PBEsol run on ZrCo6SiGe5 (space group #187), uniaxially strained by +1.5% along [1-100], zero transverse strain finished: density of states within about 0.4 eV of the Fermi level = 0.730 states/eV per atom, energy relative to the unstrained cell = 2.701 meV/atom, uniaxial stress, positive in tension = 4.745 GPa
LDA (VWN) run on Na2LaYO4 (space group C2/m), -3% uniaxial strain along [100], other dimensions held finished: hole mass (harmonic mean over directions) = 1.430 m_e
MACE-MPA-0 (machine-learned potential) run on TiMoWSi3 (space group #38) finished: volume = 14.2 Å³/atom
TPSS run on SnSi5C4Ge2 (space group #156), (10-10) plane strained biaxially by -1.5% finished: density of states within about 0.4 eV of the Fermi level = 0.144 states/eV per atom
r2SCAN run on In2NSb (space group #8) finished: calculated band gap = 0.00 eV
PBEsol run on NiAs-type CuSn, -0.5% axial strain in the [0001] direction finished: density of states within about 0.2 eV of the Fermi level = 0.309 states/eV per atom, mean Fermi velocity = 11.37 10⁵ m/s, energy relative to the unstrained cell = 0.214 meV/atom, uniaxial stress, positive in tension = -0.817 GPa
r2SCAN run on ScInB2S6 (space group #148) finished: hole mass (harmonic mean over directions) = 0.661 m_e
PBE run on WSe3 (space group Pbca) finished: hole mass (harmonic mean over directions) = 0.684 m_e, highest zone-centre vibration of the computed cell = 346.7 cm⁻¹
PBE run on TiSiC2 (space group #156), -2% axial strain in the [0001] direction finished: volume = 11.7 Å³/atom
HSE06@PBE run on BiK3Cl6 (space group #225) finished: calculated band gap = 4.96 eV
PBEsol run on TiZrBa2O6 (space group #123), under 12 GPa (remark: doubtful) finished: electron effective mass = 0.62 m_e
r2SCAN run on RuMoV2 (space group #225), under 1.5 GPa finished: density of states within about 0.2 eV of the Fermi level = 0.426 states/eV per atom
MACE-MPA-0 (machine-learned potential) run on Ga3P2As (space group #44) finished: volume = 21.7 Å³/atom
LDA run on titanium carbide (TiC) (space group #225), lattice fixed to that of TiN finished: bulk modulus = 360 GPa [experiment: unstrained TiC (cubic, Fm-3m): bulk modulus 242 GPa (polycrystal, 293 K)]
LDA run on CuMgO2 (space group #166) finished: density of states at the Fermi level = 0.911 states/eV per atom, mean Fermi velocity = 1.323 10⁵ m/s, spin polarisation near the Fermi level = -99.99 %, largest spin moment on one atom = 0.585 μB
LDA run on gallium selenide (GaSe) (space group #140), -1.2% axial strain in the [110] direction finished: volume = 21.2 Å³/atom [experiment: unstrained GaSe (P63/mmc): volume 24.13 Å³/atom (diffraction)]
LDA run on Sn2Ge2SSe3 (space group #166) finished: calculated band gap = 0.00 eV
PBEsol run on Li2CaSiO4 (space group P3121), +1.2% uniaxial strain along [0001] finished: energy relative to the unstrained cell = 0.712 meV/atom, uniaxial stress, positive in tension = 2.065 GPa
SevenNet-l3i5 (machine-learned potential) run on HfNb5Ti4Si6 (space group Amm2) (remark: without LO-TO splitting) finished: highest zone-center phonon = 390 cm-1
PBE run on BeCd2SeTe2 (space group #156) finished: elastic Debye temperature = 196.6 K
PET-OMAD-S (machine-learned potential) run on HfTi3O8 (space group Cm), -2.25% biaxial strain in the (001) plane finished: volume = 12.2 Å³/atom
LDA run on SiGe (space group #166), +0.5% axial strain in the [0001] direction (remark: doubtful: the gap is so narrow that the bands may be inverted) finished: electron effective mass = 0.19 m_e
GFN1-xTB (tight binding) run on Ga3PAs2 (space group #8), -2% axial strain in the [010] direction finished: volume = 23.2 Å³/atom
LAK run on TaPO5 (space group C2/c), on the lattice of VPO5 (remark: doubtful) finished: hole mass (harmonic mean over directions) = 1.356 m_e